[LDA (VWN)] orthorhombic Hf₂ZrCrN₄ (space group No. 47): computed band gap = 0.0 eV
[optPBE-vdW] Fe5Ni4Si3 (space group Imm2): mean density of states in a window of roughly ±0.4 eV centred on EF = 0.864 states/eV per atom, spin polarisation in the vicinity of the Fermi level = -44.89 %, largest local spin magnetic moment μ_spin = 2.584 μ_B
[PET-OMat-S (machine-learned potential)] tetragonal MnCoIn (space group No. 107): E_f = 0.1 eV/atom
[r2SCAN+rVV10] trigonal SnGeTe₃ (space group No. 162): unit cell dimension a = 7.165 angstrom, c = 7.163 angstrom, mass per unit volume = 5.987 g/cm3, average nearest-neighbor distance = 2.655 angstrom, minimum distance from Sn to its nearest neighbors = 3.089 angstrom, longest Sn–neighbour distance in the first coordination sphere = 3.089 angstrom
[r2SCAN] trigonal In₆AsN₅ (space group No. 157): polycrystalline shear modulus in the Voigt-Reuss-Hill approximation = 48.34 GPa, VRH Young's modulus = 127.7 GPa, C11 = 187.1 GPa, C12 = 90.37 GPa, C13 = 76.87 GPa, C33 = 206.4 GPa
[r2SCAN] tetragonal KAlSiO₄ (space group No. 82), -1% biaxial strain in the (001) plane: effective mass of electrons = 0.51 m0
[PET-MAD-S 1.6 (machine-learned potential)] tetragonal Y₄Ag₃Cd (space group No. 123): E_f = -0.4 eV/atom
[PET-OMat-S (machine-learned potential)] Ca2PdIr3Ge2P2 (space group C2): E_f = -0.7 eV/atom
[r2SCAN] rhombohedral Y₃Pd₂Al₇ (space group No. 166): unit cell dimension a = 5.485 angstrom, c = 25.96 angstrom, mass per unit volume = 4.924 g/cm3, average nearest-neighbor distance = 2.744 angstrom
[PBEsol] rhombohedral AlBP₂ (space group No. 160): C33 = 280.9 GPa, C44 = 49.61 GPa, Poisson's ratio (Voigt–Reuss–Hill average) = 0.248, Vickers hardness (empirical model) = 10.00 GPa, vL (polycrystal) = 8.683 km s⁻¹, transverse sound velocity vt of the polycrystalline aggregate = 5.026 km s⁻¹
[N12] triclinic C₆H₆Cl₂N₂O (space group No. 2) (remark: doubtful: it includes the strain energy of another functional's geometry): E_f = -0.2 eV/atom
[HSE06] orthorhombic Mn₃NP (space group No. 63), spins alternating (100) planes: V/N = 14 Å^3/atom
[r2SCAN] Mn3Sn (space group Fm-3m) (remark: not the ground state): net spin moment = 2.8 μB/atom
[HSE06] tetragonal Y₃Fe₂B₂N₃ (space group No. 139), spins ferromagnetic: computed band gap = 0.0 eV
[HSE06@PBE] Mg2SnSiN4 (space group I-4), +2% uniaxial strain along [001]: computed band gap = 3.4 eV
[r2SCAN] Nb2Mo5Co (space group Pmmm): mean density of states in a window of roughly ±0.2 eV centred on EF = 0.515 states/eV per atom, spin polarisation in the vicinity of the Fermi level = 5.32 %, largest local spin magnetic moment μ_spin = 1.700 μ_B
[LDA] Hf6Co4Cu5Au (space group Amm2), at 16 GPa: computed band gap = 0.0 eV
[TM] tetragonal Pt₄Zn₃Al (space group No. 139): E_f = -0.7 eV/atom
[PBEsol] hexagonal La₃MnSb₅ (space group No. 193): V/N = 26 Å^3/atom
[PBEsol] triclinic ZnCu₂Al₂S₆ (space group No. 1): E_f = -0.7 eV/atom
[r2SCAN] orthorhombic Y₂NiPdAs₂ (space group No. 26): unit cell dimension a = 4.148 angstrom, unit-cell edge length b = 7.235 angstrom, c = 7.647 angstrom, mass per unit volume = 7.132 g/cm3, average nearest-neighbor distance = 2.575 angstrom, minimum distance from Ni to its nearest neighbors = 2.325 angstrom
[LDA] monoclinic Co₃Ir₂Si₅ (space group No. 12) (remark: doubtful: it includes the strain energy of another functional's geometry): E_f = -0.5 eV/atom
[r2SCAN] monoclinic MnGeO₃ (space group No. 15), spins alternating (001) planes: largest local spin magnetic moment μ_spin = 4.536 μ_B, energy relative to the FM-initialized state = -25.86 meV per Mn atom; vs measured: MnGeO3 (C2/c): ordered moment = 4.29 μB (for Mn, 4 K, neutron powder diffraction)
[M06-SX] cubic Rb₂LiAsF₆ (space group No. 225), -2.4% uniaxial strain along [001]: computed band gap = 6.6 eV
[rVV10] monoclinic C₄O₂S₄ (space group No. 14), at 1 GPa: V/N = 16 Å^3/atom; vs measured: C4O2S4 (P21/c) at ambient pressure: volume = 17.27 Å³/atom (293 K, diffraction)
[PBEsol] monoclinic Sr₂AgTl (space group No. 11): mean density of states in a window of roughly ±0.2 eV centred on EF = 0.866 states/eV per atom, polycrystalline shear modulus in the Voigt-Reuss-Hill approximation = 5.61 GPa, VRH Young's modulus = 15.63 GPa, Poisson's ratio (Voigt–Reuss–Hill average) = 0.393, vL (polycrystal) = 2.272 km s⁻¹, transverse sound velocity vt of the polycrystalline aggregate = 0.954 km s⁻¹
[PBEsol+DMFT] orthorhombic Fe₇Ni (space group No. 47): largest paramagnetic-state d-shell local moment at long times = 2.191 μ_B, max. instantaneous d moment = 2.556 μ_B
[MACE-MPA-0 (machine-learned potential)] cubic Mn₂CoIn (space group No. 216): E_f = 0.2 eV/atom
[PBEsol+SOC] cubic LuPo (space group No. 225): computed band gap = 0.0 eV
[rMS-RPBEl] tetragonal PtPd₃Co₄ (space group No. 139): mean density of states in a window of roughly ±0.2 eV centred on EF = 0.820 states/eV per atom, spin polarisation in the vicinity of the Fermi level = -59.43 %, largest local spin magnetic moment μ_spin = 2.055 μ_B
[HSE06] Nb3Ni2Si3Ge (space group Cm): E_f = -0.6 eV/atom
[PBEsol] hexagonal Hf₄C₂TeSe (space group No. 187): C33 = 312.9 GPa, C44 = 135.3 GPa, Poisson's ratio (Voigt–Reuss–Hill average) = 0.215, vL (polycrystal) = 5.130 km s⁻¹, transverse sound velocity vt of the polycrystalline aggregate = 3.090 km s⁻¹, Debye temperature from elastic constants = 401.6 K